Crystal & Space group & Case & Method & Remark & Result & experiment \\
\hline
zinc indium aluminum oxide (ZnInAlO4) & R3m & - & r²SCAN & - & mass density 5.76 g cm⁻³; energy above the lowest-energy combination of other phases 53 meV per atom; energy of cohesion 4.98 eV atom⁻¹ & - \\
calcium platinum titanium fluoride (Ca8Pt7TiF48) & R-3 & - & r²SCAN0 & - & magnetic moment 0.00 μB/atom & - \\
Hg3CdTe4 & P-43m & (110) surface & the study of adsorption in HSE06 (starting from r²SCAN+rVV10's structures) & - & hybrid-DFT (HSE06) adsorption energy for *O 2.32 eV & - \\
Cu2MgGeSe4 & I-42m & - & r²SCAN & - & mass density 4.96 g cm⁻³; energy above the lowest-energy combination of other phases 18 meV per atom; energy of cohesion 3.52 eV atom⁻¹ & - \\
rock-salt magnesium telluride & - & - & r²SCAN+rVV10 & - & bulk elastic modulus 52 GPa & - \\
silver magnesium indium selenide (AgMgInSe3) & Cm & - & HSE06 & - & calculated electronic band gap 1.19 eV & - \\
zirconium diphosphide & Pnma & - & r²SCAN+rVV10 & - & bulk elastic modulus 134 GPa & - \\
magnesium tin nitride & Pna21 & - & derived from HSE06, and from the study of doping limits (r²SCAN, against HSE06's band edges) & - & energy span from the hole-doping limit to the electron-doping limit 1.70 eV & - \\
cesium mercury oxide (Cs2HgO2) & I4/mmm & - & r²SCAN & - & calculated electronic band gap 2.60 eV & - \\
chalcopyrite lithium aluminum telluride & - & - & HSE06 & - & volume 30.0 Å³ per atom & - \\
zinc beryllium sulfide (Zn3BeS4) & I-42m & - & HSE06 & - & calculated electronic band gap 3.99 eV & - \\
Er-Pd-Ga compound Er2PdGa3 & Cm & (20-1) slab & r²SCAN & - & r2SCAN molecular adsorption energy of N2 -0.61 eV & - \\
barium dysprosium iron oxide (BaDyFe4O7) & P1 & Ni_i & r²SCAN+U & 4f moments left out & volume occupied by a single inserted Ni atom 14.5 Å³; change in total magnetic moment of the cell on adding one Ni atom -2 μB & - \\
ordered Mg0.5Hg0.5Te(110) & I-42d & - & r²SCAN+rVV10 & about 0.3 eV more on a face of like energy & ionization potential (semilocal DFT) 5.57 eV; χ (semilocal DFT) 4.18 eV & - \\
calcium palladium gold silicide (Ca2Pd3AuSi4) & P-4m2 & (102) slab & r²SCAN & - & E_surf 1.11 J/m^2 & - \\
CrGe2O6 & P42/mnm & - & r²SCAN+U & - & mass density 5.78 g cm⁻³ & - \\
InAl31Sb16P16 & C2 & - & HSEsol & - & calculated band gap including spin-orbit coupling 1.61 eV; mass density 3.64 g cm⁻³; energy above the lowest-energy combination of other phases 40 meV per atom & - \\
zinc indium tin nitride (ZnIn2SnN4) & I-42m & - & r²SCAN & - & volume 14.5 Å³ per atom & - \\
Sc-Ag compound ScAg2 & I4/mmm & (112) slab & r²SCAN+rVV10 & - & E_surf 1.57 J/m^2 & - \\
Li3PaSe4 & P2/c & - & HSE06 & - & calculated electronic band gap 2.26 eV & - \\
Al3BC3 & P63/mmc & - & r²SCAN+rVV10 & - & bulk elastic modulus 161 GPa & Al3BC3 (phase not stated): bulk modulus 123 GPa (ceramic) \\
Nd2TeS2 & P-3m1 & - & r²SCAN+rVV10 & - & volume 28.7 Å³ per atom & volume 28.33 Å³/atom (diffraction) \\
Li-Mg-Rh compound LiMg3Rh2 & Fd-3m & - & r²SCAN & - & modulus of rigidity (G) 41 GPa; Young's modulus (Y) 105 GPa & - \\
perovskite cerium scandate & - & - & r²SCAN & - & mass density 5.90 g cm⁻³; energy above the lowest-energy combination of other phases -32 meV per atom; energy of cohesion 7.09 eV atom⁻¹ & - \\
Ruddlesden-Popper Sr3Fe2O6 & I4/mmm & - & r²SCAN+rVV10 & - & magnetic moment 0.00 μB/atom & - \\
alpha-germanium nitride & - & Fe_Ge & the study of a defect (r²SCAN, against HSE06's band edges) & - & ΔE_f of the defect at midgap under optimal growth conditions for its formation 1.72 eV & - \\
tricalcium aluminate & R-3 & - & r²SCAN & - & magnetic moment 0.00 μB/atom & - \\
Hf-Co-Ga compound HfCoGa & P-62m & (11-21) slab & the study of a molecule's splitting in DFT (r²SCAN, on a path from the gas that only a learned potential relaxed) & on the HfCo side of (11−21) & dissociative adsorption barrier of gas-phase H2 (r2SCAN) 0 eV & - \\
yttrium cobalt germanide (YCo2Ge2) & I4/mmm & (116) slab & r²SCAN & - & work function φ 4.11 eV & - \\
Sc-Ni-Ag compound Sc2NiAg & P4/mmm & (102) slab, NM calculation & r²SCAN & - & E_surf 1.22 J/m^2 & - \\
Sr9Sn3O2 & P-3m1 & - & r²SCAN+rVV10 & with most of the surface rearranged & equilibrium crystal shape (ECS) elongation 1; equilibrium morphology flatness 1.021; Wulff area fraction of the main facet family 48 %; Wulff-averaged surface energy 0.68 J/m^2; formation energy of a 5 nm nanoparticle -1.198 eV atom⁻¹; sphericity of the Wulff shape 0.93 & - \\
strontium molybdenum oxide (Sr3MoO6) & R-3 & - & r²SCAN+rVV10 & - & volume 15.8 Å³ per atom & - \\